Simulation summary

According to HSE, Mg3MnN3 in No. 63 has a lattice constant a of 7.775 Å, a lattice constant b of 9.652 Å and a lattice constant c of 4.297 Å.

At the r²SCAN level, Ru3Pt2 in No. 139 shows a lattice constant a of 2.706 Å and a lattice constant c of 19.49 Å.

At the GGA-PBEsol level, substitutional Nb on the vanadium site (3-fold site) in Ba3V2O3S4 in No. 173 (substituted fraction x = 1/4) shows a lattice constant a of 10.14 Å, a lattice constant c of 5.883 Å, a mean distance from the doped site to its 3 nearest neighbours of 1.830 Å and a change in volume per atom of 2.314 %.

According to GGA-PBEsol, BaSrCu in P1 has a lattice constant a of 4.321 Å, a lattice constant b of 7.436 Å and a lattice constant c of 8.032 Å.

According to r²SCAN, substitutional As on the In site in corundum-type indium sesquioxide in No. 167 (substituted fraction x = 1/12) has a lattice constant a of 5.505 Å, a lattice constant c of 14.56 Å, a mean distance from the doped site to its 6 nearest neighbours of 2.177 Å and a change in volume per atom of -0.084 %.

At the r²SCAN level, Rh5Cu2 in No. 71 shows a lattice constant a of 2.685 Å, a lattice constant b of 3.726 Å, a lattice constant c of 18.46 Å, a density of 11.54 g/cm³, a mean distance to the nearest neighbour of 2.626 Å and a mean distance from Rh to its 12 nearest neighbours of 2.654 Å.

At the r²SCAN level, substitutional Pb on the Al site (next to 3 Ag, 6 Al and 3 Co) in Co2AgAl2 in No. 160 (substituted fraction x = 1/14) shows a lattice constant a of 2.756 Å, a lattice constant c of 31.98 Å, a mean distance from the doped site to its 12 nearest neighbours of 2.874 Å and a change in volume per atom of 3.877 %.

At the r²SCAN level, LiNiSO4F in No. 2 shows a lattice constant a of 5.114 Å, a lattice constant b of 5.360 Å and a lattice constant c of 7.132 Å.

According to r²SCAN, Ag3ZrSe4 in No. 42 has a lattice constant a of 8.525 Å, a lattice constant b of 8.507 Å, a lattice constant c of 12.10 Å, a density of 5.530 g/cm³, a mean distance to the nearest neighbour of 2.578 Å and a mean distance from Zr to its 4 nearest neighbours of 2.544 Å.

At the r²SCAN level, Se substituting for As in AgIn3As2S2 in P-4m2 (1 in 8) shows a lattice constant a of 4.249 Å, a lattice constant c of 11.90 Å, a mean distance from the doped site to its 4 nearest neighbours of 2.738 Å and a change in volume per atom of 1.221 %.

According to r²SCAN, substitutional Ge on the Si site in epsilon-FeSi-type nickel monosilicide (substituted fraction x = 1/16) has a lattice constant a of 4.478 Å, a mean distance from the doped site to its 7 nearest neighbours of 2.453 Å and a change in volume per atom of 0.918 %.

At the r2SCAN+rVV10 level, substitutional Zn on the Sn site in CdI2-type stannic selenide (substituted fraction x = 1/9) shows a lattice constant a of 3.827 Å, a lattice constant c of 5.990 Å, a mean distance from the doped site to its 6 nearest neighbours of 2.662 Å and a change in volume per atom of -4.029 %.

At the r²SCAN level, Mg2HgZnTe4 in No. 6 shows a lattice constant a of 7.836 Å, a lattice constant b of 4.524 Å and a lattice constant c of 7.853 Å.

At the r²SCAN level, K2SiAs2 in Ibam shows a lattice constant a of 7.002 Å, a lattice constant b of 13.32 Å and a lattice constant c of 6.355 Å. Experimentally, K2SiAs2 (Ibam) has a = 6.999 Å (quoted from Hurng et al., on the paper's own axes).

According to r²SCAN, substitutional Sb on the Ag site (7-fold site) in LaAg8Te6 in No. 148 (substituted fraction x = 1/16) has a lattice constant a of 8.030 Å, a lattice constant c of 23.02 Å, a mean distance from the doped site to its 7 nearest neighbours of 3.054 Å and a change in volume per atom of 4.393 %.

At the rVV10 level, BSF in Amm2 shows a lattice constant a of 2.992 Å, a lattice constant b of 6.358 Å and a lattice constant c of 5.411 Å.

According to GGA-PBEsol, substitutional Si on the Ga site in corundum-type gallia (substituted fraction x = 1/16) has a lattice constant a of 5.009 Å, a lattice constant c of 13.48 Å, a mean distance from the doped site to its 6 nearest neighbours of 1.838 Å and a change in volume per atom of 0.272 %.

According to GGA-PBEsol, Fe substituting for Ru in RuSn2 in I4/mcm (1 in 8) has a lattice constant a of 6.409 Å, a lattice constant c of 5.604 Å, a mean distance from the doped site to its 10 nearest neighbours of 2.775 Å and a change in volume per atom of -0.264 %.

According to r²SCAN, Pb4SnS2Se3 in No. 160 has a lattice constant a of 4.288 Å and a lattice constant c of 52.52 Å.

According to r²SCAN, Mg2WMoO6 in No. 146 has a lattice constant a of 5.179 Å and a lattice constant c of 14.08 Å.

According to r²SCAN, HfZrTiPdNi3As4 in No. 1 has a lattice constant a of 3.783 Å, a lattice constant b of 6.392 Å and a lattice constant c of 7.292 Å.

At the r²SCAN level, substitutional S on the Te site (site 1 of 2) in La8PtAs3Te4 in No. 166 (substituted fraction x = 1/8) shows a lattice constant a of 8.865 Å, a lattice constant c of 22.07 Å, a mean distance from the doped site to its 6 nearest neighbours of 3.133 Å and a change in volume per atom of -1.758 %.

At the r²SCAN level, MgCuSb in Pnma shows a lattice constant a of 7.330 Å, a lattice constant b of 4.269 Å and a lattice constant c of 7.490 Å.

According to r²SCAN, Hf2Se3 in No. 9 has a lattice constant a of 11.17 Å, a lattice constant b of 6.446 Å and a lattice constant c of 13.08 Å.